First-principles data

According to r2SCAN, MgH2 in Pmmm has a net spin moment of 0.00 μ_B/atom. At the r2SCAN level, Lu2NSeF in P3m1 shows a net spin moment of 0.00 μ_B/atom. At the r2SCAN level, Ni3TeO6 in R3 shows a net spin moment of 0.20 μ_B/atom. At the r2SCAN+rVV10 level, Ca4SbPO in P4/nmm shows a net spin moment of 0.00 μ_B/atom. According to r2SCAN+rVV10, Cs2FeCl6 in I4/mmm has a net spin moment of 0.44 μ_B/atom. At the r2SCAN level, NbCo4Be2Si2 in P4/nmm shows a net spin moment of 0.00 μ_B/atom. At the r2SCAN+rVV10 level, Zr5SiSb3 in P6_3/mcm shows a net spin moment of 0.00 μ_B/atom. At the r2SCAN+rVV10 level, TlPb4SbO6 in Cmm2 shows a net spin moment of 0.00 μ_B/atom. According to r2SCAN+rVV10, NaTlSeS2 in Cmc2_1 has a net spin moment of 0.00 μ_B/atom. At the r2SCAN level, BaBe3O4 in P-62c shows a net spin moment of 0.00 μ_B/atom. According to r2SCAN, ZrCrB8 in Pmmm has a net spin moment of 0.00 μ_B/atom. According to r2SCAN, Be2BPN4 in Pmn21 has a net spin moment of 0.00 μ_B/atom. According to r2SCAN, Li2YBi in Fm-3m has a net spin moment of 0.00 μ_B/atom. According to r2SCAN+U, Fe2O3 in P6_3/mmc has a net spin moment of 0.00 μ_B/atom. Experimentally, Fe2O3 (γ, Fd-3m) has a saturation moment per atom of 0.48 μB (per Fe8/3O4 formula unit). At the r2SCAN level, ScIr2Al in Fm-3m shows a net spin moment of 0.00 μ_B/atom. At the r2SCAN level, AgAsP2S6 in P2_1 shows a net spin moment of 0.00 μ_B/atom. According to r2SCAN, CoRh2Se4 in C2/m has a net spin moment of 0.00 μ_B/atom. At the HSE06 level, Ba2HfGeO6 in Fm-3m shows a net spin moment of 0.00 μ_B/atom. At the r2SCAN level, Hf4In3 in P6/mmm shows a net spin moment of 0.00 μ_B/atom. At the r2SCAN+U level, RbFeSiO4 in Cm shows a net spin moment of 0.00 μ_B/atom. According to r2SCAN+rVV10, CsHBr2 in I4/mcm has a net spin moment of 0.00 μ_B/atom. At the r2SCAN level, ordered K0.5Na0.5BH4 in R-3m shows a net spin moment of 0.00 μ_B/atom. At the r2SCAN+rVV10 level, Fe3Co3Si2 in Pn-3m shows a net spin moment of 1.38 μ_B/atom. Experimentally, Fe1.5Co1.5Si (alloy, Fm-3m) has a saturation moment per atom of 1.405 μB (1.8 K, SQUID magnetometry). According to r2SCAN, Fe8Zn2C in Cmmm has a net spin moment of 1.78 μ_B/atom.